DFT results

crystal	symmetry	functional	volume per atom [Å³/atom]	measured
La4GeP2	Cmcm	PBEsol	28.8	-
TeSe	P2₁2₁2₁, No. 19	PBEsol	28.5	-
Cu₆PtNi	P4/mmm, No. 123	PET-OMat-S (machine-learned potential)	12.2	-
Sn₂PtFeNb₂	I4̄2d, No. 122	vdW-DF3-opt2	18.8	-
Cu₂Cr₂SbS₆	C2/m, No. 12	r²SCAN+rVV10	21.0	-
RuLiO₃	C2/m, No. 12	N12	10.1	-
Ba₄LiB₃N₆	Im3̄m, No. 229	PET-OMAD-S (machine-learned potential)	16.9	-
Ta₃Hf₂	C2/m, No. 12	PBEsol	19.0	-
Ba12AlZn2	I4/m	PBEsol	46.7	-
LaPtGe3	P2/m	MACE-MPA-0 (machine-learned potential)	21.3	-
Mg5Zn	P-6m2	PET-OMat-S (machine-learned potential)	21.4	-
Cd₄Na₄AsP₃	P4̄3m, No. 215	LDA	20.8	-
Sn₆Ge₂TeSe₇	I4/mmm, No. 139	r2SCAN	26.6	-
SnHgAg₂S₃Te	Cm, No. 8	SevenNet-l3i5+D3(BJ) (machine-learned potential)	25.9	-
Cs3Au2Br	P4/mmm	PET-OMAD-S+D3(BJ) (machine-learned potential)	33.7	-
BaSi2	Cmmm	PBEsol	24.4	BaSi2 (P-3m1): volume 25.20 Å³/atom (diffraction)
AgIn4	I4/m	PET-OMat-S (machine-learned potential)	25.1	-
ZnMgSSe	Cm, No. 8	HSE06	22.9	-
La₂O₃	R3̄c, No. 167	revTPSS	17.5	La2O3 (Ia-3): volume 18.62 Å³/atom (diffraction)
WV₂	P3̄m1, No. 164	PBEsol	13.9	-
TiSiO₄	I4₁md, No. 109	LDA+U	9.0	-
AlIn₂BSb₄	Cm, No. 8	r2SCAN	29.1	-
TiCu₂MgS₄	I4̄, No. 82	PET-OMat-S+D3(BJ) (machine-learned potential)	19.1	-
Nb₃Ta₄	R3̄m, No. 166	PET-OMAD-S (machine-learned potential)	17.6	-
TaTiSb	I4/mmm, No. 139	r2SCAN	19.4	-
HgCd₂Ag₃P₃S₁₂	C2, No. 5	PBEsol	23.5	-
BaAgO2	Cmmm	vdW-DF	18.1	-
AgBC₄P₃N	R3m, No. 160	r2SCAN	24.7	-
VCu₂Se₂S₂	Cmm2, No. 35	rev-vdW-DF2	21.6	-
AlGa₂Sb₃	Cmc2₁, No. 36	MACE-MPA-0 (machine-learned potential)	29.8	-
PdAg₃Pt₈Ge₄	Cm, No. 8	PBEsol	15.4	-
TaMo3	P4/nmm	EAM (force field)	16.1	-